{"formula": "Ti2CAs", "sg": "R-3m, #166", "xc": "DFT (PBEsol)", "density [g/cm³]": 5.794, "mean nearest-neighbour (NN) spacing [Å]": 2.266, "cell length a [Å]": 3.177, "c lattice constant [Å]": 17.97, "average As-site bond length (6 nearest neighbors) [Å]": 2.628}
{"formula": "body-centered cubic Na", "case": "(110) in-plane biaxial strain of -1%", "experimental value": "unstrained Na (Im-3m): density 970 kg/m³ (at STP)", "xc": "DFT (PBEsol)", "density [g/cm³]": 1.061, "strain perpendicular to the (110) plane [%]": 1.083}
{"formula": "WC-type MoC", "experimental value": "density 8.65 g/cm³ (γ, hexagonal), a = 2.901 Å (γ, hexagonal)", "xc": "DFT (PBEsol)", "density [g/cm³]": 8.809, "mean nearest-neighbour (NN) spacing [Å]": 2.182, "cell length a [Å]": 2.893, "c lattice constant [Å]": 2.808, "average C-site bond length (6 nearest neighbors) [Å]": 2.182}
{"formula": "NiAs-type TiAs", "experimental value": "a = 3.64, c = 6.15 Å (β, NiAs type)", "xc": "DFT (PBEsol)", "density [g/cm³]": 5.956, "mean nearest-neighbour (NN) spacing [Å]": 2.578, "cell length a [Å]": 3.606, "c lattice constant [Å]": 6.080, "average Ti-site bond length (8 nearest neighbors) [Å]": 2.693}
{"formula": "TlBiTeSe", "sg": "C2/m", "xc": "DFT (PBEsol)", "density [g/cm³]": 8.297, "mean nearest-neighbour (NN) spacing [Å]": 3.056, "cell length a [Å]": 15.36, "cell length b [Å]": 4.365, "c lattice constant [Å]": 7.492, "conventional unit cell angle β [°]": 98.92}
{"formula": "Li4Zn4As3P", "sg": "P-43m", "xc": "DFT (PBEsol)", "density [g/cm³]": 4.568, "mean nearest-neighbour (NN) spacing [Å]": 2.501, "cell length a [Å]": 5.830, "average bond length from P to its 8 closest atoms [Å]": 2.491, "average bond length from As to its 8 closest atoms [Å]": 2.535}
{"formula": "Mg2SrSb2", "sg": "P-3m1, #164", "experimental value": "density 4.2 g/cm³ (Al2CaSi2 type, X-ray density), a = 4.701, c = 7.822 Å (polycrystal, powder X-ray diffraction)", "xc": "DFT (PBEsol)", "density [g/cm³]": 4.246, "mean nearest-neighbour (NN) spacing [Å]": 2.962, "cell length a [Å]": 4.701, "c lattice constant [Å]": 7.759, "average Sb-site bond length (4 nearest neighbors) [Å]": 2.874}
{"formula": "zinc-blende BeS", "sg": "F-43m, #216", "experimental value": "density 2.36 g/cm³ (cubic, 298 K), a = 4.865 Å (sphalerite, 298 K)", "xc": "DFT (PBEsol)", "density [g/cm³]": 2.406, "mean nearest-neighbour (NN) spacing [Å]": 2.096, "cell length a [Å]": 4.840, "average Be-site bond length (4 nearest neighbors) [Å]": 2.096}